DFT results

A thin (100)-oriented layer of intermetallic Ag8Cu (~9 Å thick ({731} of the parent cubic lattice)) was studied in DFT (r2SCAN), where its work function equals 4.14 eV. Within r²SCAN+rVV10, MnPt8 in I4/mmm is found to have a density of states within about 0.4 eV of the Fermi level of 1.017 states/eV per atom, a spin polarisation near the Fermi level of 14.89 % and a largest spin moment on one atom of 4.117 μB. Within AM05, cubic scandium zirconium oxide (ScZr3O) in Pm-3m is found to have a volume of 18.2 Å³ per atom. La4PSb2As in Cmmm was studied in DFT (PBEsol), where its volume equals 30.7 Å³ per atom. The neutral boron interstitial in tetragonal strontium copper oxide (Sr5Cu2O8) in I4/mmm (periodic cell with 45 atoms) was studied in MS1 (remark: doubtful: the moment doesn't fit the electron count, so bands are partly filled on this k-mesh), where its net spin moment of the cell equals 0.778 μB and its largest spin moment on one atom equals 0.229 μB. Within DD-r²SCANH, rhombohedral sodium lithium molybdenum fluoride (NaLi2MoF6) in R-3 is found to have a calculated widest gap near the Fermi level of 8.080 eV, a calculated gap between filled and empty levels of 8.080 eV and a largest spin moment on one atom of 2.051 μB. Within MS-B86bl, orthorhombic intermetallic TiW3 in Immm is found to have a calculated band gap of 0.00 eV. The neutral xenon interstitial in monoclinic gallium aluminum telluride (Ga2AlTe3) in C2/m (36 atoms per supercell, pure elements as reference) was studied in rVV10, where its defect formation energy equals 3.36 eV. Within TASK, a neutral bromine vacancy defect in trigonal lithium palladium bromide (Li2PdBr6) in P-31m (periodic cell with 27 atoms) is found to have a net spin moment of the cell of 1 μB and a largest spin moment on one atom of 0.463 μB. Within LAK, Sn substituting for Al (13-fold site) in Zr5Al4 in P63/mcm (1 in 16) is found to have a density of states within about 0.4 eV of the Fermi level of 0.766 states/eV per atom. Within PET-OMat-S (machine-learned potential), Fe3Co2Ni in P4mm is found to have a lowest optical phonon at the zone centre (negative if imaginary) of 80.92 cm⁻¹. Within DFT-LDA, a neutral zinc-on-sodium antisite in tetragonal sodium zinc antimonide (NaZnSb) in P4/nmm (24-atom supercell at -1.5% (001) epitaxial strain) is found to have a density of states within about 0.4 eV of the Fermi level of 0.191 states/eV per atom. I substituting for Se in 2H-NbSe2 in P63/mmc (1 in 16) was studied in MS0 (remark: doubtful: it includes the strain energy of another functional's geometry), where its substitution energy equals -0.11 eV. A neutral thallium vacancy defect in rhombohedral thallium tin chloride (TlSnCl3) in R-3 (periodic cell with 30 atoms) was studied in MS-PBEl, where its net spin moment of the cell equals 1 μB and its largest spin moment on one atom equals 0.356 μB. trigonal manganese hafnium arsenide (MnHfAs2) in P-3m1 was studied in optPBE-vdW, where its density of states within about 0.4 eV of the Fermi level equals 0.446 states/eV per atom, its spin polarisation near the Fermi level equals -15.88 % and its largest spin moment on one atom equals 3.600 μB. Within HSEsol, the (110) surface plane of monoclinic magnesium chromium oxide (Mg2Cr2O7) in C2/m (14.8 Å thick film) (remark: doubtful: the cells may be in different spin or electronic states, so their differences needn't come from the stated change) is found to have an electron affinity of 4.37 eV. tetragonal calcium magnesium zinc nitride (Ca2MgZnN) in P4/mmm was studied in PET-MAD-S 1.6 (machine-learned potential), where its shear modulus (Hill average) equals 36.25 GPa, its Young's modulus (Hill average) equals 88.87 GPa, its highest zone-centre vibration of the computed cell equals 549.7 cm⁻¹, its Poisson's ratio (Hill average) equals 0.226, its longitudinal speed of sound in a polycrystal equals 5.844 km/s and its transverse speed of sound in a polycrystal equals 3.478 km/s. Experiment gives MnCu4In (P63mc) an ordered moment of 4.5 μB (for Mn, at 22 K, by neutron diffraction). Within DFT (r2SCAN), MnCu4In in P63mc is found to have a density of states within about 0.4 eV of the Fermi level of 0.283 states/eV per atom, a spin polarisation near the Fermi level of 13.54 % and a largest spin moment on one atom of 4.290 μB. tetragonal intermetallic CdSnBi2 in I-42d was studied in PET-OMAD-S (machine-learned potential), where its lowest optical phonon at the zone centre (negative if imaginary) equals 12.04 cm⁻¹. A neutral C vacancy (site 2 of 2) in ZrTa2C3 in Immm (30-atom cell) was studied in DFT (PBEsol), where its density of states within about 0.4 eV of the Fermi level equals 0.288 states/eV per atom. Within HSEsol, a two-dimensional structure of tetragonal nickel tin selenide (Ni5SnSe2) in I4/mmm (2-layer stack) is found to have a calculated band gap of 0.00 eV. A neutral Zr-on-Nb antisite in Zr3Nb2Ge3 in P63/mcm (32-atom cell, from the pure elements) was studied in r²SCAN+D3(BJ), where its defect formation energy equals -0.33 eV. tetragonal intermetallic RhPt2Zn3 in P4/mmm was studied in BEEF-vdW, where its density of states within about 0.2 eV of the Fermi level equals 0.250 states/eV per atom, its elastic constant C11 equals 171.4 GPa, its elastic constant C12 equals 171.2 GPa, its elastic constant C13 equals 135.8 GPa, its elastic constant C33 equals 219.8 GPa and its elastic constant C44 equals 86.23 GPa. Within MACE-MPA-0 (machine-learned potential), Ti4Ru2NiPtBi4 in I-4 is found to have a bulk modulus of 119 GPa. The (001) surface of Hf2Sn in I4/mmm (14.4 Å film) was studied in rev-vdW-DF2, where its density of states within about 0.2 eV of the Fermi level equals 1.181 states/eV per atom. Within hybrid DFT (HSE06), a thin (110)-oriented layer of intermetallic Ti5Ru3 (approximately 9 Å thick, with Fe on the outermost Ru sites) is found to have a calculated band gap of 0.00 eV. Bromine replacing selenium in monoclinic FeTeSe in P2/m (1/8 substitution) was studied in DFT (r2SCAN), where its density of states within about 0.4 eV of the Fermi level equals 0.285 states/eV per atom, its spin polarisation near the Fermi level equals 4.42 %, its net spin moment of the cell equals 0.999 μB and its largest spin moment on one atom equals 0.439 μB. monoclinic Sr2CdTeO6 in C2/m was studied in DFT (PBEsol) (remark: doubtful), where its hole mass (harmonic mean over directions) equals 1.367 m_e. Molybdenum replacing niobium in WC-type NbN (x_Mo = 25%) was studied in LDA (VWN), where its density of states within about 0.4 eV of the Fermi level equals 0.275 states/eV per atom. FePdSb4 in P21/c was studied in r²SCAN+rVV10, where its volume equals 21.5 Å³ per atom. A neutral indium-on-silver antisite in tetragonal intermetallic Ca2AgIn5 in I4/mmm (32 atoms per supercell, pure elements as reference) was studied in hybrid DFT (HSE06) (remark: doubtful: it includes the strain energy of another functional's geometry), where its defect formation energy equals -0.38 eV. The (100) surface of V3Ru4Ni in I4/mmm (6.3 Å film) was studied in DFT (PBEsol), where its surface energy equals 2.84 J/m².